First-principles data

L11 NiCu (R-3m); r2SCAN; volume 10.9 Å³/atom
Be2GeSiN4 (Pc); r2SCAN; volume 8.8 Å³/atom
Bi$_{3}$Sb$_{2}$Te$_{2}$ (#12); r2SCAN+rVV10; volume 34.8 Å³/atom
FeBe$_{3}$ (#221); OFR2; volume 8.4 Å³/atom
calcium nitride chloride (#166); r2SCAN+rVV10; volume 18.7 Å³/atom
Cu$_{2}$MgSnTe$_{4}$ (#121); PBEsol; volume 29.3 Å³/atom
Rb2NaAu7 (Cmmm); r2SCAN; volume 26.6 Å³/atom
BIT (#9); r2SCAN+U; volume 12.9 Å³/atom; vs experimental value: Bi4Ti3O12 (Fmmm): volume = 12.97 Å³/atom (diffraction)
Mn$_{17}$Fe$_{12}$ (#217); r2SCAN; volume 13.1 Å³/atom
CeB$_{2}$C (#166), no spin; r2SCAN; volume 11.8 Å³/atom; vs experimental value: CeB2C (R-3m): volume = 11.85 Å³/atom (diffraction)
Li$_{2}$ZnSiTe$_{4}$ (#121); r2SCAN+rVV10; volume 28.4 Å³/atom
ScCo$_{3}$Al$_{2}$ (#164); r2SCAN; volume 12.6 Å³/atom
diberyllium carbide (#225); r2SCAN; volume 6.7 Å³/atom; vs experimental value: volume = 6.77 Å³/atom (diffraction)
ZrMnSi (Pnma); r2SCAN; volume 15.8 Å³/atom
BeCdGe2As4 (I-4); r2SCAN; volume 22.5 Å³/atom
Ag2ZnSiTe4 (I-4); HSE06+D3; volume 28.4 Å³/atom
HfV$_{2}$H$_{4}$ (#88); PBEsol; volume 8.0 Å³/atom
YNi$_{4}$As$_{2}$ (#136); r2SCAN; volume 13.9 Å³/atom
SrAu$_{3}$Si (#129); r2SCAN; volume 21.4 Å³/atom
LiSr$_{2}$GaAs$_{2}$F$_{2}$ (#115); r2SCAN; volume 19.2 Å³/atom
YCoIn5 (P4/mmm); r2SCAN; volume 22.0 Å³/atom
HfAsTe (Immm); r2SCAN+rVV10; volume 22.2 Å³/atom
In$_{2}$GeSe$_{4}$ (#12); optB86b-vdW; volume 25.3 Å³/atom
LiBiGeTe3 (P3m1); r2SCAN+D4; volume 28.9 Å³/atom